Simulation summary

Compound, Symmetry, Case, expt., Method, Remark, Highest phonon wavenumber at q = 0 (without LO–TO splitting) [1/cm]
TaAl, P-6m2, -, -, PBEsol, without LO-TO splitting, 335
PSbO₄, #65, -, "PSbO4 (monoclinic layered, P21/m): highest zone-centre phonon 1053 cm⁻¹ (powder, 300 K, Raman scattering)", SevenNet-0 (machine-learned potential), without LO-TO splitting, 776
FeB-type titanium monosilicide, #62, "[010] axis strained by +3%, remaining dimensions unchanged", -, MACE-MPA-0 (machine-learned potential), without LO-TO splitting, 374
MgZn3O4, P3m1, +2.4% biaxial strain in the (0001) plane, -, PBE, without LO-TO splitting, 549
magnesium cadmium mercury telluride MgCdHgTe₃, #156, -, -, PBEsol+D3(BJ), without LO-TO splitting, 264
wurtzite ZnO, P63mc, +2.4% uniaxial strain along [0001], "unstrained ZnO (P63mc): highest zone-centre phonon 551.7 cm⁻¹ (single crystal, 10 K, inelastic neutron scattering)", r2SCAN, without LO-TO splitting, 544
scandium cadmium carbide Sc₃CdC, #221, -, -, PET-MAD-S 1.6 (machine-learned potential), without LO-TO splitting, 461
brucite MgH2O2, P-3m1, +2.25% shear strain between [0001] and [1-100], "unstrained MgH2O2 (brucite, P-3m1): highest zone-centre phonon 3698 cm⁻¹ (A2u O-H stretch, IR-active)", PBE+D3(BJ), without LO-TO splitting, 3749
AlIn₃PSb₃, #160, -, -, PET-OMat-S+D3(BJ) (machine-learned potential), without LO-TO splitting, 362
fluorite-type cobalt disilicide, -, -, -, PBE, without LO-TO splitting, 332
Ga4Al2P3Sb3, Pmm2, -, -, MACE-MPA-0+D3(BJ) (machine-learned potential), without LO-TO splitting, 407
InSn, P63/mmc, -, -, r2SCAN, without LO-TO splitting, 123
monoclinic silver(II) oxide, -, "(001) biaxial strain, ε = +1.6%", -, PBE, without LO-TO splitting, 524
CdZnSeTe, #156, -4.5% [11̄00] uniaxial strain, -, PBE, without LO-TO splitting, 197
scandium indium nitride Sc₃InN₄, #47, under +3% shear between [100] and [010], -, PBE, without LO-TO splitting, 578
Mg4TiSnO8, P2/m, -, -, MACE-MPA-0+D3(BJ) (machine-learned potential), without LO-TO splitting, 701
YAlN2, Pm, -, -, PET-OMat-S (machine-learned potential), without LO-TO splitting, 676
VS₂ (vanadium disulfide), #164, at the lattice parameters of SnS₂, -, PBE+D3(BJ), without LO-TO splitting, 251
TmSb, Fm-3m, -, -, MACE-MPA-0 (machine-learned potential), without LO-TO splitting, 128
magnesium zinc oxide MgZn₆O₇, #12, -, -, MACE-MPA-0 (machine-learned potential), without LO-TO splitting, 514
GeSb2Se2Te2, I-4m2, -, -, PET-OMat-S (machine-learned potential), without LO-TO splitting, 137
Fe-Pt-Pd-Ni compound Fe₂PtPdNi₄, #38, -, -, PET-OMat-S (machine-learned potential), without LO-TO splitting, 256
gallium aluminum arsenide GaAlAs₂, #156, "(0001) biaxial strain, ε = +1.2%", -, PBE, without LO-TO splitting, 353
TiS, P63/mmc, +1.5% uniaxial strain along [11-20], -, vdW-DF-C09, without LO-TO splitting, 358